Calculated properties

Au2Co7Sn3 (P3m1) by PBE -> average DOS within approximately ±0.4 eV of the Fermi level 1.066 states/eV per atom, spin polarisation of the electronic states near the Fermi level -58.03 %, largest atomic spin magnetic moment 1.623 μ_B
CoPdPbBi (Amm2) by PBE -> net magnetic moment μ 0.0 μB per atom
cubic Cs3Sb, [110] axis strained uniaxially by +1.2% by GLLB-SC (remark: doubtful) -> hole effective mass (harmonic mean over directions) 0.973 m_0
CsPbCl2Br perovskite (P4/mmm) by SCAN -> hole effective mass (harmonic mean over directions) 0.178 m_0
Mo3Nb2VS12, sheet, +3% biaxial strain in its plane by PBEsol -> work function Φ 6.1 eV
ordered BaZr0.5Ti0.5O3 (P4/mmm), -1.5% biaxial strain parallel to (001) by PBE -> electron band mass 0.62 m_0
PtTe2 (P-3m1) by PBE+D3(BJ) (remark: without LO-TO splitting) -> ω_max(Γ) 170 cm^-1
corundum-type In2O3, +1% biaxial strain parallel to (0001) by PET-OMAD-S (machine-learned potential) -> frequency of the lowest Γ-point optical mode (negative values denote imaginary frequencies) 123.6 cm^-1
TaNb2N3 (C2/m), at 7.5 GPa by PET-OMAD-S (machine-learned potential) -> V/N 10 Å3/atom
ZrGeO4 (P21/m) by rigid-ion Morse (force field) (remark: doubtful: it relaxed to a cell whose proportions differ from the given one's by over 8%; without LO-TO splitting) -> ω_max(Γ) 981 cm^-1 [observed: ZrGeO4 (I41/a): highest zone-centre phonon = 802 cm⁻¹ (powder, Raman spectroscopy)]
GaY2N3 (P3m1) by MACE-MPA-0 (machine-learned potential) -> C44 53.46 GPa, Poisson's ratio (Voigt–Reuss–Hill average) 0.330, longitudinal sound speed in the polycrystalline material 5.688 km/s, isotropic aggregate VS 2.868 km/s, elastic Debye temperature θD 377.4 K
Pb3Ge13 (P3m1) by MACE-MPA-0 (machine-learned potential) -> V/N 27 Å3/atom
ordered Cd0.5Hg0.5Te (P-4m2) by PBE0 -> calculated min. direct gap 1.103 eV
ScVC2 (R-3m) by LDA -> V/N 10 Å3/atom
BaCdSb2 (I4/mmm), -4.5% biaxial strain parallel to (001) by PET-OMAD-S (machine-learned potential) -> E_strain 38.03 meV/atom, mean in-plane normal stress in the tension-positive convention -4.521 GPa
zinc-blende CuCl by SevenNet-0 (machine-learned potential) -> Hill-averaged shear modulus GH 12.04 GPa, Young's modulus (Voigt–Reuss–Hill average) 33.90 GPa, C11 69.98 GPa, C12 56.55 GPa, C44 17.80 GPa, Poisson's ratio (Voigt–Reuss–Hill average) 0.407 [observed: shear modulus = 8.78 GPa (zincblende, Hill average from single-crystal stiffnesses, ultrasonic pulse), Young's modulus = 24.8 GPa, C11 = 47 GPa (sphalerite, 300 K), C12 = 36.3 GPa (sphalerite), C44 = 13.6 GPa (single crystal, 300 K), Poisson's ratio = 0.396 (zincblende, Hill average from single-crystal stiffnesses, ultrasonic pulse)]
TaSiCSn (Pmm2), at a pressure of 20 GPa by PBE -> calculated VBM–CBM gap 0.0 eV
SrPbAsBr (Pmm2) by PBEsol+D3(BJ) (remark: doubtful: the gap is so narrow that the bands may be inverted) -> hole effective mass (harmonic mean over directions) 0.784 m_0
cubic BaZrO3 (Pm-3m), at 6 GPa by PBE -> frequency of the lowest Γ-point optical mode (negative values denote imaginary frequencies) 114.7 cm^-1
TaWMo2 (P2/m), +2% biaxial strain parallel to (001) by PBE (remark: doubtful) -> E_strain 16.46 meV/atom
K3Cd2Cl7 (I4/mmm) by PBE -> V/N 30 Å3/atom
HfCl4 (P2/c) by PBEsol -> calculated VBM–CBM gap 3.9 eV
LiCo2GaO4 (C2/m), at 8 GPa by PBE (remark: doubtful) -> average DOS within approximately ±0.2 eV of the Fermi level 0.132 states/eV per atom
NaScSe2O6 (Pnma), sheared by +6.75% between the [010] and [100] axes by r²SCAN (remark: doubtful: the cells may differ in a second way, such as a distortion that only some of them made, so their differences needn't come from the stated change) -> hole effective mass (harmonic mean over directions) 1.939 m_0, E_strain 0.227 meV/atom
LaFe2AsN (Cmcm), +1% biaxial strain parallel to (100) by PBEsol -> average DOS within approximately ±0.2 eV of the Fermi level 0.610 states/eV per atom, E_strain 2.541 meV/atom, mean in-plane normal stress in the tension-positive convention 2.853 GPa
MgPbS2 (P4/mmm) by HSEsol -> calculated VBM–CBM gap 0.0 eV
FeAlBO4 (Pnma) by PBE+U -> ΔHf -2.7 eV per atom
K2PtH6 (Fm-3m) by PBE -> V/N 15 Å3/atom
Cu4PdNiSn2 (Pmm2), -3% biaxial strain in the (001) plane, other dimensions held by PBE -> average DOS within approximately ±0.2 eV of the Fermi level 0.359 states/eV per atom
ordered SnS1.75Se0.25 (R3m) by PET-MAD-S 1.6 (machine-learned potential) -> V/N 24 Å3/atom
SbSBr (Pnma), +2% biaxial strain parallel to (010) by PBE+D3(BJ) -> first-shell Sb bond distance (max.) 2.940 Å, relative change in the (010) interplanar spacing -0.735 %
Co2Ag3Cu11 (P3m1) by LDA -> net magnetic moment μ 0.2 μB per atom